Simulation summary

We ran PBE on spinel MnCr₂O₄ and found that its mass per unit volume is 4.92 g/cm3, its signed distance to the hull of all other phases (positive above) is -21 meV per atom and its energy of cohesion is 5.36 eV per atom. Experimentally, it has a density of 4.97 g/cm³ (cubic, 293 K).
When NaPt₆Zn₄In [Cmmm, #65] is calculated with r2SCAN, the shear modulus μ is 60 GPa and the elastic modulus (E) is 160 GPa.
We ran r2SCAN on Li₂CrMoS₄ [P2/m, #10] and found that its net spin moment is 0.8 μB per atom.
We ran r2SCAN on Cs₄NaNi₃O₈ [Amm2, #38] and found that its calculated band gap Eg is 0.4 eV.
We ran r2SCAN on NaAuSn [Pnma, #62] and found that its mass per unit volume is 8.04 g/cm3, its signed distance to the hull of all other phases (positive above) is -47 meV per atom, its energy of cohesion is 2.97 eV per atom and its density of states at the Fermi energy is 0.23 per eV per atom.
When CrB-type CaSi is calculated with r2SCAN, the mass per unit volume is 2.39 g/cm3, the signed distance to the hull of all other phases (positive above) is -64 meV per atom, the energy of cohesion is 3.98 eV per atom and the density of states at the Fermi energy is 0.37 per eV per atom. In experiments on it, the density is 2.386 g/cm³ (X-ray).
When matlockite (PbClF) [P4/nmm, #129] is calculated with r2SCAN, the electronic dielectric permittivity εel (r2SCAN meta-GGA) is 4.30.
We ran r2SCAN+rVV10 on GdPt₂Cu₃ [R3m, #160] and found that its mass per unit volume is 13.47 g/cm3, its signed distance to the hull of all other phases (positive above) is 39 meV per atom, its energy of cohesion is 5.36 eV per atom and its density of states at the Fermi energy is 0.30 per eV per atom.
When W₅C₄ [R3̄m, #166] is calculated with r2SCAN, the E_f is -0.1 eV per atom.
When half-Heusler TiNiSi is calculated with r2SCAN, the atomic volume is 14 A^3/atom. Experiment gives TiNiSi (Pnma) a volume of 13.19 Å³/atom (diffraction).
When CsPCl₆ [R3̄m, #166] is calculated with r2SCAN, the mass per unit volume is 2.71 g/cm3.
When Ra₂BaTeO₆ [R3̄, #148] is calculated with HSE06, the calculated band gap Eg is 5.0 eV.